Simulation summary

| Crystal | Symmetry | Theory | Formation energy [eV per atom] | measured |
|---|---|---|---|---|
| HfTi8C | R3m | r2SCAN | -0.18 | - |
| ZrNF (zirconium nitride fluoride) | R-3m, No. 166 | rev-vdW-DF2 | -2.58 | - |
| Sr3Co2O6 | C2/m | r²SCAN+U | -2.26 | - |
| MnS3 | C2/m | PBE | -0.26 | - |
| Ni2AlSi3 | P-4m2, No. 115 | r2SCAN | -0.48 | - |
| KSi2As2 | C2/m, No. 12 | r2SCAN | -0.37 | - |
| YCuSn | P63/mmc | r2SCAN | -0.63 | - |
| Heusler ScPd2Ga | - | r2SCAN | -0.88 | - |
| V2O3(OH) | Pm, No. 6 | r²SCAN+U | -2.19 | - |
| NiMn2GeO6 | R3, No. 146 | r²SCAN+rVV10 | -1.87 | - |
| LiB3O5 (lithium triborate) | P21, No. 4 | r²SCAN+rVV10 | -2.55 | Li2B6O10 (Pna21): formation enthalpy = -1113.7 kcal/mol, or -2.683 eV/atom (polycrystal, 298 K, solution calorimetry) |
| LaPaO4 | I41/amd, No. 141 | r2SCAN | -3.95 | - |
| Li3Ru6Zn2P6 | I4mm, No. 107 | r2SCAN | -0.65 | - |
| RbCdBr3 (rubidium cadmium bromide) | I4/mcm, No. 140 | r2SCAN | -1.44 | RbCdBr3 (Pnma): formation enthalpy = -727 kJ/mol (by solution calorimetry) |
| ZrNTe | R-3m | r2SCAN | -1.32 | - |
| Be2HBO3F2 | P1, No. 1 | HSE06 | -2.59 | - |